* VWCr2 [Fm-3m]: r2SCAN V/N 13 Å3/atom
* Mn2CoNi [C2/m]: HSE06 V/N 10 Å3/atom
* Au4C6Se3S3 [P1]: PBEsol V/N 18 Å3/atom
* Nb2WGe2 [P4/mbm]: vdW-DF3-opt1 V/N 16 Å3/atom
* Pd3AuCu2Sn8 [Pm]: HSE06 V/N 21 Å3/atom
* Ir4Bi3SbSe4 [R3]: PET-MAD-S 1.6 (machine-learned potential) V/N 21 Å3/atom
* LaYPt2 [Amm2]: r2SCAN+SOC V/N 24 Å3/atom
* Ga3Al2PAs4 [Cm]: r2SCAN+D3(BJ)-ATM V/N 22 Å3/atom
* Fe2Co2Al [R-3m]: PBEsol V/N 11 Å3/atom
* Hf2ZrSiC4 [P3m1]: PET-OMat-S (machine-learned potential) V/N 15 Å3/atom
* Ca5LaN4 [C2/m]: r2SCAN V/N 21 Å3/atom
* Sr2Ag6Sn [P-3m1]: PET-MAD-S 1.6 (machine-learned potential) V/N 23 Å3/atom
* Sc5CoGa4 [P4/mmm]: PBEsol V/N 17 Å3/atom
* Cu4Al3 [R3]: r2SCAN V/N 13 Å3/atom
* FeCo4Si3 [Cmmm]: PET-OMat-S (machine-learned potential) V/N 11 Å3/atom
* MgMnIn4Se3S5 [Cm]: PBEsol V/N 23 Å3/atom
* Sc3RhPd2Ga3 [P-62m]: PBEsol V/N 17 Å3/atom
* Mn2Fe4CoNi5 [Pmm2]: PET-OMat-S (machine-learned potential) V/N 11 Å3/atom
* Mo2Ge3 [C2/m]: MACE-MPA-0 (machine-learned potential) V/N 17 Å3/atom
* AlMo6 [C2/m]: PBEsol V/N 15 Å3/atom
* Au3Cu5 [Cmmm]: EAM (force field) V/N 14 Å3/atom
* FeCo3Ni2 [P-1]: r2SCAN V/N 11 Å3/atom
* alpha-Sn [Fd-3m]: r2SCAN-L V/N 36 Å3/atom; vs experiment: volume 34.19 Å³/atom (diffraction)
* CrIr2Rh [Ama2]: PET-OMat-S (machine-learned potential) V/N 14 Å3/atom